{"compound": "MoSe2", "system": "sheet, +1.5% biaxial strain in its plane", "method": "LDA", "theoretical smallest valence-to-conduction band gap at the same k-point [eV]": 1.293}
{"compound": "ordered Fe2Sb0.5As0.5", "space_group": "F-43m", "method": "PBE", "highest spin magnetic moment among all atomic sites [Bohr magnetons]": 2.550}
{"compound": "MgSnO2", "space_group": "Imma", "system": "-1.2% uniaxial deformation along [010]", "method": "LAK", "electron band mass [m_0]": 0.88}
{"compound": "TiCoNiSi6", "space_group": "P3m1", "system": "+2% uniaxial strain along [11-20], other dimensions held", "method": "LDA", "electronic density of states near the Fermi level (within about 0.2 eV) [states/eV per atom]": 0.280}
{"compound": "Zr2CN", "space_group": "R-3m", "system": "on the lattice of Ti2CN", "method": "PBE", "theoretical band gap [eV]": 0.00}
{"compound": "LuPb2VO6", "space_group": "P4/mmm", "method": "PBEsol", "theoretical band gap [eV]": 0.00}
{"compound": "CuInC2O6", "space_group": "R-3", "method": "PBEsol", "remark": "doubtful", "reciprocal of the direction-averaged inverse hole effective mass [m_0]": 4.587}
{"compound": "GePb4C5", "space_group": "R3m", "method": "r²SCAN+rVV10", "electronic density of states near the Fermi level (within about 0.2 eV) [states/eV per atom]": 0.423}
{"compound": "HfSSe", "space_group": "P21/m", "system": "+1.6% uniaxial strain along [001]", "method": "GW (G0W0 from PBE)", "theoretical smallest valence-to-conduction band gap at the same k-point [eV]": 1.493}
{"compound": "Li2Ga", "space_group": "Cmcm", "system": "(010) in-plane biaxial strain of +1.5%", "method": "SCAN", "electronic density of states near the Fermi level (within about 0.2 eV) [states/eV per atom]": 0.229}
{"compound": "ordered Mg0.5Zn0.5O", "space_group": "P3m1", "system": "(0001) in-plane biaxial strain of -4.5%", "method": "SevenNet-l3i5 (machine-learned potential)", "strain energy Es [meV/atom]": 33.77, "mean biaxial stress (tension positive) [GPa]": -10.26}
{"compound": "K2OsI5Br", "space_group": "I4mm", "method": "SevenNet-l3i5 (machine-learned potential)", "lowest zone-center optical phonon frequency (negative if imaginary) [cm-1]": -27.27}
{"compound": "Cs2RbNi2F9", "space_group": "P63/mmc", "method": "PBE+U", "formation energy per atom [eV per atom]": -2.48}
{"compound": "Zn2SnGeO6", "space_group": "R3", "method": "PBEsol", "theoretical band gap [eV]": 1.11}
{"compound": "ordered Cd0.5Hg0.5Se", "space_group": "P3m1", "system": "lattice parameters set to CdHgS2 values", "method": "HSE06", "theoretical band gap [eV]": 0.82}
{"compound": "CoNi3GeSi3", "space_group": "Pm", "method": "r²SCAN", "unit cell dimension a [Å]": 5.158, "b lattice parameter [Å]": 3.294, "length of lattice vector c [Å]": 5.718, "D_calc [g/cm^3]": 6.699, "average nearest-neighbor distance [Å]": 2.270, "β angle of the conventional unit cell [degrees]": 90.09}
{"compound": "ZrN", "space_group": "P63/mmc", "system": "initial symmetry P63/mmc", "measured": "ZrN (Fm-3m): formation enthalpy -365.5 kJ/mol (298 K)", "method": "PBEsol", "formation energy per atom [eV per atom]": -1.92}
{"compound": "HfPtSi", "space_group": "F-43m", "method": "GW (G0W0 from PBEsol)", "theoretical band gap [eV]": 1.68}
{"compound": "SbGaAlP3", "space_group": "Imm2", "method": "MACE-MPA-0 (machine-learned potential)", "remark": "without LO-TO splitting", "highest Γ-point phonon frequency [cm-1]": 402}
{"compound": "alpha-quartz GeO2", "measured": "volume 13.54 Å³/atom (298 K, diffraction)", "method": "PET-OMat-S+D3(BJ) (machine-learned potential)", "cell volume per atom [Å^3/atom]": 13.7}
{"compound": "CoPtPdNi", "space_group": "Pm", "system": "(001) in-plane biaxial strain of +1%", "method": "PET-OMat-S (machine-learned potential)", "cell volume per atom [Å^3/atom]": 13.4}
{"compound": "SnHf2SiO8", "space_group": "Pm", "method": "LDA", "remark": "doubtful: it includes the strain energy of another functional's geometry", "formation energy per atom [eV per atom]": -3.09}
{"compound": "CuBr", "space_group": "P63mc", "measured": "CuBr (cubic, F-43m): formation enthalpy -105 kJ/mol", "method": "MS2", "formation energy per atom [eV per atom]": -0.16}
{"compound": "InB5N4P2", "space_group": "Amm2", "method": "LDA", "electronic density of states near the Fermi level (within about 0.4 eV) [states/eV per atom]": 0.139}